According to DFT (r2SCAN), SrAg11 [I41/amd] has a magnetic moment of 0.00 μB per atom.

At the r2SCAN+rVV10 level, a (10-1)-oriented surface of Ga1 In7 Se20 [Cm] shows a surface energy of 0.15 J/m².

At the the study of a defect (r2SCAN, against HSE06's band edges) level, interstitial S in MgZnS2 [P-4m2] shows a defect's formation energy in mid-gap, under the growth that favours it of 1.45 eV and an interstitial's formation energy in mid-gap, from its element of 1.45 eV.

According to DFT (r2SCAN), As3 Rb1 Zn4 [P4/mmm] has a volume of 22.4 Å³ per atom. When As3 Rb1 Zn4 (P4/mmm) is measured, the volume is 22.52 Å³/atom (200 K, diffraction).